Calculated properties

- GeSn (#194): PBEsol (remark: doubtful: it relaxed to a cell whose proportions differ from the given one's by over 8%) atomic volume 23.4 Å³/atom
- HfO$_8$Sn$_3$ (#12), +2.4% biaxial strain in (001), no Poisson relaxation: HSE06@PBE computed E$_g$^dir 3.157 eV
- wurtzite ZnO (P63mc), +3% biaxial strain in the (11-20) plane, other dimensions held: rigid-ion Morse (force field) E(ε) − E(0) 19.29 meV/atom, ⟨σ$_∥$⟩ (tension positive) 8.278 GPa
- AlGa$_5$N$_6$ (#8), +1.6% (001) biaxial strain: PET-OMAD-S (machine-learned potential) E(ε) − E(0) 5.886 meV/atom, ⟨σ$_∥$⟩ (tension positive) 5.143 GPa
- B$_3$N$_2$P (#44): r2SCAN effective mass of electrons 0.33 mₑ
- GaInO$_4$Zn (#160): PET-OMat-S (machine-learned potential) atomic volume 12.2 Å³/atom
- As$_2$AuBa$_2$Pt (#187): PBE density of states N(E) averaged over approximately E$_F$ ± 0.2 eV 0.352 states/eV per atom
- B2 AuMg (#221), -3% (111) biaxial strain: WC density of states N(E) averaged over approximately E$_F$ ± 0.2 eV 0.284 states/eV per atom, mean Fermi speed 13.37 10⁵ m/s
- As$_3$BGa$_2$ (#44), -3% (010) biaxial strain: HSE06@PBE computed energy band gap 0.79 eV
- rutile F$_2$Mg (#136), in the unit cell of FeF$_2$: MACE-MPA-0 (machine-learned potential) G$_{VRH}$ 36.54 GPa, Hill Young's modulus E$_H$ 88.23 GPa, elastic stiffness c11 83.73 GPa, elastic stiffness c12 36.39 GPa, elastic stiffness c13 26.70 GPa, elastic stiffness c33 105.5 GPa [experiment: unstrained F2Mg (P42/mnm): shear modulus = 53.9 GPa, Young's modulus = 114 GPa (polycrystal, hot-pressed), C12 = 90 GPa (298 K, ultrasonic pulse superposition), C13 = 64.17 GPa (single crystal, 300 K); unstrained F2Mg (sellaite, P42/mnm): C11 = 140.2 GPa (single crystal); unstrained F2Mg (tetragonal, P42/mnm): C33 = 199 GPa (single crystal, 298 K)]
- ferruccite (NaBF4) (Cmcm): PBEsol formation energy -2.97 eV/atom [experiment: formation enthalpy = -1844 kJ/mol, or -3.186 eV/atom (298.15 K, National Bureau of Standards critical evaluation of thermochemical measurements)]
- ScIn2GaO6 (R3): PBE computed energy band gap 2.24 eV